TiSn3S4Te4 (C2/m, #12), S-site P, 1-in-12 replacement; r2SCAN meta-GGA; substitution energy 1.83 eV
Tl4NiPtBr8 (I4/mmm, #139); r2SCAN meta-GGA; energy of mixing from Tl2PtBr4 and Tl2NiBr4 in the P4/mmm structure -0.811 meV/atom
Zn3Al2Te6 (R3, #146), neutral Al monovacancy (site 2 of 2), 33-atom simulation cell, with respect to the elemental phases; AM05 (remark: doubtful: it includes the strain energy of another functional's geometry); defect formation energy 3.04 eV
ZrSnSe4 (Cmc21, #36), 2D slab, 1-layer-thick film; HSE06+D3(BJ); electron affinity 3.90 eV
disodium acetylide (NaC) (Immm, #71), (010) surface plane, film 16.2 angstroms in thickness; DFT-LDA; ionization potential 5.30 eV
BaCaMn4Bi4 (Pm, #6); r2SCAN meta-GGA (remark: not the ground state); mean distance from Ca to its 6 nearest neighbours 3.367 Å; mean distance from Ba to its 6 nearest neighbours 3.491 Å
BeZn3Te2S2 (Cmm2, #35); HSE06 hybrid DFT (remark: doubtful); hole mass (harmonic mean over directions) 0.349 m_e
Ge2Mg2Se2STe (Cm, #8); r2SCAN meta-GGA; calculated band gap 0.97 eV
Ti (P6/mmm), Rh substituting for Ti (11-fold site), 1 in 36; HSE06 hybrid DFT; substitution energy -1.32 eV
MnCo3Al2(101) (P4/mmm, #123), film 5.4 angstroms in thickness; DFT (PBEsol); work function 4.31 eV
D024 ZrPt3 (P63/mmc), Ta substituting for Zr (site 2 of 2), 1 in 8; r2SCAN+D3(BJ)-ATM; density of states within about 0.4 eV of the Fermi level 0.235 states/eV per atom
Cd5ZnSe6 (P1, #1), Cd-site Al (site 1 of 5), 1-in-10 replacement; vdW-DF2 (remark: doubtful: it includes the strain energy of another functional's geometry); substitution energy -0.25 eV
Ca2Ni (Pnma, #62); BEEF-vdW; calculated band gap 0.00 eV
Sn4SbP2 (R-3m, #166); PET-OMAD-S (machine-learned potential); energy of formation -0.04 eV per atom
Al2B3P4As (Cm); MACE-MPA-0 (machine-learned potential); volume 15.3 Å³ per atom
titanium(IV) oxide-II (Pbcn, #60); Hartree-Fock; calculated widest gap near the Fermi level 13.36 eV; calculated gap between filled and empty levels 13.36 eV [lab value: TiO2 (Pbcn): band gap 3.18 eV (powder, nanostructure, valence-loss EELS and UV-VIS diffuse reflectance)]
BaVO3 (R-3m, #166); r2SCAN+D3(BJ); density of states within about 0.4 eV of the Fermi level 0.352 states/eV per atom; spin polarisation near the Fermi level 93.58 %; largest spin moment on one atom 0.941 μB
Mg3NbIr4 (P4/mmm, #123); DFT (PBEsol); density of states within about 0.4 eV of the Fermi level 0.268 states/eV per atom
Mg2Ga5 (I4/mmm, #139), neutral Mg-on-Ga antisite (9-fold site), Ga-rich case, periodic cell with 28 atoms; HSE06 hybrid DFT (remark: doubtful: it includes the strain energy of another functional's geometry); defect formation energy 0.49 eV
Cd5S2Se2Te (P1, #1), neutral Te-on-Se antisite (site 2 of 2), supercell of 30 atoms; HSEsol; calculated widest gap near the Fermi level 1.192 eV; calculated gap between filled and empty levels 1.192 eV
Mn3P(100) (I-4, #82), film 8.8 angstroms in thickness; HSE06 hybrid DFT (remark: doubtful: it includes the strain energy of another functional's geometry); surface energy 0.96 J/m²
SnAl2O4 (Ama2, #40), neutral Sn-on-Al antisite, supercell of 42 atoms; r2SCAN+rVV10; net spin moment of the cell 1 μB; largest spin moment on one atom 0.173 μB
RhCo4 (I4/mmm, #139); r2SCAN meta-GGA; calculated band gap 0.00 eV
RbCaBrI2 (P21/m); MACE-MPA-0 (machine-learned potential); shear modulus (Hill average) 4.23 GPa; Young's modulus (Hill average) 11.01 GPa; Poisson's ratio (Hill average) 0.301; longitudinal speed of sound in a polycrystal 2.074 km/s; transverse speed of sound in a polycrystal 1.106 km/s; elastic Debye temperature 104.1 K